Calculated properties

| compound | symmetry | system | method | theoretical smallest direct gap [eV] | measured |
|---|---|---|---|---|---|
| Pb<sub>2</sub>ZrSnO<sub>6</sub> | P4/mmm, no. 123 | - | AM05 | 2.435 | - |
| SnSi<sub>3</sub>CGe<sub>3</sub> | Cm, no. 8 | (001) biaxial strain, ε = -2.25% | HSE06@PBE | 0.643 | - |
| Na<sub>3</sub>SbSeS<sub>3</sub> | R3m, no. 160 | (0001) biaxial strain, ε = -2.25% | HSE06@PBE | 2.801 | - |
| ScAlTe<sub>3</sub> | P3m1, no. 156 | - | r²SCAN+D3(BJ) | 0.954 | - |
| cubic STO | Pm-3m, no. 221 | pressure: 6 GPa | PBEsol0 | 4.365 | SrTiO3 (Pm-3m) at ambient pressure: smallest direct gap 3.85 eV (spectroscopic ellipsometry at room temperature) |
| Ga<sub>4</sub>Al<sub>2</sub>P<sub>3</sub>Sb<sub>3</sub> | P-4m2, no. 115 | -1.2% [110] uniaxial strain | HSE06@PBE | 0.844 | - |
| Pb<sub>2</sub>BiNbO<sub>6</sub> | Amm2, no. 38 | (010) biaxial strain, ε = -1% | HSE06@PBE | 2.976 | - |
| HgMgTe<sub>2</sub> | R3m, no. 160 | - | LDA | 0.259 | - |
| Sr<sub>2</sub>ZrSnO<sub>6</sub> | P4/mmm, no. 123 | - | HSE06@PBE | 4.770 | - |
| HfZr<sub>3</sub>O<sub>8</sub> | Pmm2, no. 25 | +2% strain along the [010] axis, no transverse cell relaxation | PBEsol | 4.000 | - |
| GeSi<sub>2</sub>O<sub>6</sub> | C222, no. 21 | (001) biaxial strain, ε = -0.75% | PBEsol | 4.638 | - |
| In<sub>2</sub>Ga<sub>5</sub>P<sub>7</sub> | R3m, no. 160 | +1.5% [1-100] uniaxial strain | r2SCAN | 1.256 | - |
| ZrSi<sub>2</sub>N<sub>4</sub> | R3m, no. 160 | (0001) biaxial strain, ε = +3.6% | r2SCAN | 2.885 | - |
| Ru<sub>4</sub>GeSi<sub>3</sub> | R3, no. 146 | - | vdW-DF2 | 0.296 | - |
| MoSSe | Cm | at 1.5 GPa | PBE+D3(BJ) | 1.129 | - |
| Zn<sub>2</sub>SnGeO<sub>6</sub> | R3, no. 146 | (0001) biaxial strain, ε = -0.75% | HSE06@PBE | 2.979 | - |
| InGa<sub>2</sub>N<sub>3</sub> | P3m1, no. 156 | +2.4% strain along the [1-100] axis, no transverse cell relaxation | PBEsol | 0.314 | - |
| Cd2TiSnO6 | R3 | +1.6% biaxial strain in the (0001) plane | HSEsol | 3.687 | - |
| wurtzite zinc sulphide | P6<sub>3</sub>mc, no. 186 | (0001) biaxial strain, ε = -2.4% | LDA | 1.832 | unstrained ZnS (2H, P63mc): band gap 3.91 eV (2 K, gap at Gamma) |
| Al<sub>5</sub>InSb<sub>6</sub> | P31m, no. 157 | (0001) biaxial strain, ε = -2% | HSE06@PBE | 1.807 | - |
| c-silicon | - | - | HSE06 | 3.299 | smallest direct gap 3.4 eV (300 K) |
| ZnIn<sub>2</sub>SnO<sub>6</sub> | P-6m2, no. 187 | pressure: 5 GPa | HSE06 | 0.277 | - |
| Sc<sub>2</sub>LaAlO<sub>6</sub> | R3, no. 146 | - | LDA | 4.281 | - |
| Mo<sub>2</sub>SSe<sub>3</sub> | P3m1, no. 156 | - | HSE06@PBE | 1.687 | - |